DFT results

1. NbAgCoNi3 (#160): MACE-MPA-0 (machine-learned potential) G_Hill 89.29 GPa, modulus of elasticity (Hill average) 233.7 GPa, highest Gamma-point phonon wavenumber of the calculated cell 322.1 cm⁻¹, enthalpy of mixing ΔH_mix from the F-43m end members NbAgCo4 and NbAgNi4 14.65 meV/atom, Poisson's ratio (Hill) 0.308, vL (polycrystal) 5.873 km s⁻¹
2. NbSbP2O10 (#99), +1.6% biaxial strain parallel to (001), zero out-of-plane strain: DFT-PBEsol theoretical minimum direct band gap 0.994 eV
3. Sc2CuPd (#225), fixed Sc2PtPd cell: DFT (LDA) average DOS within approximately ±0.2 eV of the Fermi level 0.737 states/eV per atom, average vF 4.784 10⁵ m/s
4. CuAgTe4O10 (#2): MACE-MPA-0+D3(BJ) (machine-learned potential) minimum optical phonon frequency ω_min at the Γ point (imaginary modes negative) 60.37 cm⁻¹
5. SrAl2Si2O8 (#147), fixed BaAl2Si2O8 cell: DD-r²SCANH theoretical bandgap 8.81 eV
6. ordered In0.5Ga0.5P (#8): DFT-r2SCAN average distance between P and its 4 nearest neighbours 2.462 Å
7. Ca2LaNbO6 (#146), ε_biax = -1% in the (0001) plane: DFT-r2SCAN a 5.713 Å, cell length c 15.12 Å, density 4.753 g/cc, average nearest-neighbor distance ⟨dNN⟩ 2.093 Å, shortest Nb–X distance (X in the first shell) 1.947 Å, longest Nb bond length in the first coordination shell 2.081 Å
8. GeV2C2Sn (P3m1): DFT-HSE06 mean atomic volume 16.1 A^3/atom
9. SrRhP (#187): DFT-PBEsol heat of formation -0.93 eV atom⁻¹
10. CaLaNi2Si4 (#38), ε_biax = +2% in the (100) plane: DFT-HSE06 mean atomic volume 17.8 A^3/atom
11. D03 Mn3Si, -1.2% [001] uniaxial strain: DFT-HSE06 theoretical bandgap 0.00 eV [expt.: unstrained Mn3Si (Fm-3m): band gap 0 eV (a metal, no gap)]
12. H4PbNCl3 (#146): DFT (LDA) direction-averaged hole mass mh (harmonic mean) 0.452 m_e
13. Li2TlSbO4 (I-42m): DFT-r2SCAN (remark: without LO-TO splitting) ω_max(Γ) 704 cm⁻¹
14. ordered Ga2.5Al0.5NP2 (#156), +1.6% biaxial strain parallel to (11-20), zero out-of-plane strain: DFT-r2SCAN ΔE vs. the undeformed cell 6.607 meV/atom, mean in-plane stress σ∥ (positive = tensile) 3.724 GPa
15. AuLiCu2 (P4/mmm): HISS elastic constant C13 83.46 GPa, elastic constant C33 135.6 GPa, elastic constant C44 50.85 GPa, Poisson's ratio (Hill) 0.329, vL (polycrystal) 3.720 km s⁻¹, speed of sound (shear waves, polycrystal) 1.878 km s⁻¹
16. CaGe2Si2 (#194): PET-OMAD-S (machine-learned potential) (remark: without LO-TO splitting) ω_max(Γ) 324 cm⁻¹
17. Ba2HfTiRh2P4 (C222): HISS+SOC theoretical bandgap 0.00 eV
18. gamma-TeO2 (#19): N12 static k value 15.0 [expt.: TeO2 (paratellurite, P41212): static permittivity 23.44 (single crystal, 300 K)]
19. wolframite-type GaTaO4 (P2/c), +1% uniaxial strain along [100], other dimensions held: DD-RSH-CAM theoretical minimum direct band gap 6.578 eV
20. Ga2AlBSb4 (#156), ε_biax = -2% in the (0001) plane: rev-vdW-DF2 average DOS within approximately ±0.2 eV of the Fermi level 0.058 states/eV per atom, ΔE vs. the undeformed cell 8.406 meV/atom, mean in-plane stress σ∥ (positive = tensile) -2.517 GPa
21. Sr2CaPd3Si6 (#12): DFT-HSE06 average DOS within approximately ±0.4 eV of the Fermi level 0.225 states/eV per atom
22. scheelite-type ScVO4, ε_biax = -1% in the (110) plane: DFT-PBEsol minimum optical phonon frequency ω_min at the Γ point (imaginary modes negative) 172.1 cm⁻¹, average high-frequency dielectric constant 6.190, long-wavelength index of refraction (isotropic average) 2.488
23. La4Se3O4 (#38), ε_biax = -1.6% in the (010) plane: DFT-HSE06 theoretical minimum direct band gap 1.929 eV [expt.: unstrained La4Se3O4 (Amm2): band gap 1.89 eV (diffuse reflectance)]
24. SrAuSb (#187): DFT-PBEsol mean atomic volume 27.8 A^3/atom [expt.: SrAuSb (P63/mmc): volume 27.40 Å³/atom (diffraction)]